Computed values

* SnSiO4 (space group No. 65): PBE0@PBE computed band gap 4.8 eV
* Ge4SSeTe2, sheet: rev-vdW-DF2 computed band gap 0.8 eV
* GeHfO4 (space group No. 65): DFT-PBE density 7.743 g/cm³, mean distance to the nearest neighbour 1.959 Å, lattice constant a 6.564 Å, lattice constant b 6.700 Å, lattice constant c 3.074 Å, mean distance from the Hf site to its 6 nearest neighbours 2.074 Å
* Sr2HfTaO6 (space group No. 12): DFT-PBEsol mean distance from the Ta site to its 6 nearest neighbours 2.014 Å
* HfTi3O8 (space group No. 12): HSEsol computed smallest direct gap 3.356 eV
* HfTiSi2O8 (space group No. 119): DFT-PBE (remark: doubtful) hole mass (harmonic mean over directions) 2.265 m_e
* Ni2Cu3Al (space group No. 6): PET-OMat-S (machine-learned potential) energy of formation -0.1 eV per atom
* Ag2CuBi (space group P3m1), at 2.5 GPa: DFT-r2SCAN computed band gap 0.0 eV
* Mg2CdZnO4 (space group No. 5): PBE+D3(BJ) (remark: doubtful: it includes the strain energy of another functional's geometry) energy relative to the R-3m order 14.43 meV/atom
* Hf3S5Te, 2D sheet: PBE+SOC ionization potential 5.0 eV
* zinc-blende GaN, -1.5% uniaxial strain along [111]: Tersoff (force field) energy relative to the unstrained cell 2.570 meV/atom, uniaxial stress, positive in tension -4.819 GPa
* Ta (space group No. 229), at 20 GPa: DFT-PBE lattice constant a 3.221 Å, density 17.98 g/cm³, mean distance to the nearest neighbour 2.790 Å, shortest distance from Ta to its first shell of neighbours 2.790 Å, longest distance from Ta to its first shell of neighbours 2.790 Å, change in volume -8.296 % [experiment: Ta (Im-3m) at ambient pressure: density 16.65 g/cm³ (initial density of shock-compression samples); Ta (body-centered cubic, Im-3m) at ambient pressure: a = 3.303 Å (293 K)]
* Fe4C (space group Pm-3m): DFT-PBEsol density of states within about 0.2 eV of the Fermi level 1.196 states/eV per atom, spin polarisation near the Fermi level -38.55 %, largest spin moment on one atom 2.837 μB
* CuPt-ordered InGaP2 (space group No. 160): GFN1-xTB (tight binding) (remark: without LO-TO splitting) top optical phonon 343 cm⁻¹ [experiment: InGaP2 (alloy, F-43m): highest zone-centre phonon 372 cm⁻¹ (infrared transmission)]
* Ti3W2VN6 (space group Amm2), at 6 GPa: DFT-PBE density of states within about 0.4 eV of the Fermi level 0.415 states/eV per atom
* SrLa2TiO6 (space group No. 155): DFT-PBEsol volume 17 Å³ per atom